{"compound": "corundum-type In2O3(0001) surface", "system": "thickness t = 7.4 Å", "method": "r2SCAN meta-GGA", "mean nearest-neighbour (NN) spacing [angstrom]": 2.067, "slab thickness d between the centres of the outermost atoms [angstrom]": 4.950, "minimum atomic pair distance r_min [angstrom]": 1.990}
{"compound": "Sb2SeTe2", "system": "freestanding sheet", "method": "PBE+D3(BJ)", "calculated largest eigenvalue gap in the neighborhood of the Fermi level [eV]": 0.670, "calculated energy of the lowest unoccupied state relative to the highest occupied state [eV]": 0.670}
{"compound": "C14 Laves phase KAu2", "space_group": "P63/mmc", "experiment": "volume = 22.34 Å³/atom (diffraction)", "method": "CHGNet 0.3.0 (machine-learned potential)", "cell volume per atom [Å³ per atom]": 25.1}
{"compound": "AlTaO4(001) surface", "space_group": "#13", "system": "thickness t = 4.9 Å", "method": "DFT (PBEsol)", "γ_surf [J m⁻²]": 1.46}
{"compound": "In4TeSeS2", "space_group": "#6", "system": "freestanding sheet, 2-layer slab", "method": "rev-vdW-DF2", "effective mass of electrons [m₀]": 0.17}
{"compound": "NaMnSb(100) surface", "space_group": "#129", "system": "thickness t = 10.8 Å", "method": "DFT (PBEsol)", "remark": "not the ground state", "WF [eV]": 3.49}
{"compound": "alpha-quartz SiO2(0001) surface", "system": "thickness t = 5.5 Å", "experiment": "SiO2 (amorphous): electron affinity = 0.9 eV (300 K, approximate)", "method": "DFT (PBEsol)", "electron affinity χ [eV]": 4.74}
{"compound": "InGaSb2(11-20) surface", "space_group": "#156", "system": "thickness t = 8.9 Å", "method": "HSEsol", "E_vac − E_VBM [eV]": 5.19}
{"compound": "InGa2PAs2", "space_group": "P3m1", "system": "Si substituting for Ga (next to 1 As and 3 P), 25% Si", "method": "DFT (PBE)", "unit-cell edge length a [angstrom]": 4.141, "unit-cell edge length c [angstrom]": 9.890, "average distance from the dopant site to its 4 nearest neighbors [angstrom]": 2.423, "change in average atomic volume [%]": -0.654}
{"compound": "Na4SiO4", "space_group": "#2", "system": "neutral vacancy on the sodium sublattice (V_Na) (site 1 of 4), 36-atom host supercell", "method": "PBE+D3(BJ)", "total spin moment ms of the cell [μ_B]": 1, "largest atomic spin magnetic moment [μ_B]": 0.147}
{"compound": "Zn3CdTe4", "space_group": "P-43m", "method": "PBE+D3", "cell volume per atom [Å³ per atom]": 30.4}
{"compound": "TiGeSi", "system": "(010) surface slab, around 8 Å in thickness, indices relative to the ordered structure's axes, outermost Ge exchanged for Sn", "method": "DFT-LDA", "mean nearest-neighbour (NN) spacing [angstrom]": 2.544, "height difference Δz between the highest and lowest atoms [angstrom]": 8.026, "dNN between a substituted site and the rest of the film [angstrom]": 2.668}